Calculated properties

- rocksalt magnesium monosulfide (space group Fm-3m, No. 225): PBE high-frequency dielectric constant ε_∞ 5.41; vs measured: electronic permittivity 5.11 (rock-salt)
- calcium gadolinium oxoborate (space group Cm, No. 8): PBE+D3 high-frequency dielectric constant ε_∞ 3.26
- Ba2EuSbO6 (space group Fm-3m): HSE06 high-frequency dielectric constant ε_∞ 3.88
- ferroelectric LiNbO3 (space group R3c): r2SCAN+D3 high-frequency dielectric constant ε_∞ 4.94; vs measured: electronic permittivity 4.5 (single crystal, at 1060 nm, square of refractive index at 1.06 um)
- spinel CdCr2O4 (space group Fd-3m): PBE+U high-frequency dielectric constant ε_∞ 5.44; vs measured: electronic permittivity 4.6 (cubic spinel, single crystal, infrared reflectivity fit)
- wurtzite gallium mononitride: PBE0 high-frequency dielectric constant ε_∞ 5.09; vs measured: electronic permittivity 5.35
- double perovskite Ca2AlNbO6: PBE0 high-frequency dielectric constant ε_∞ 3.97
- zincblende zinc monosulfide (space group F-43m, No. 216): revPBE+D3 high-frequency dielectric constant ε_∞ 5.81; vs measured: electronic permittivity 5.13 (cubic)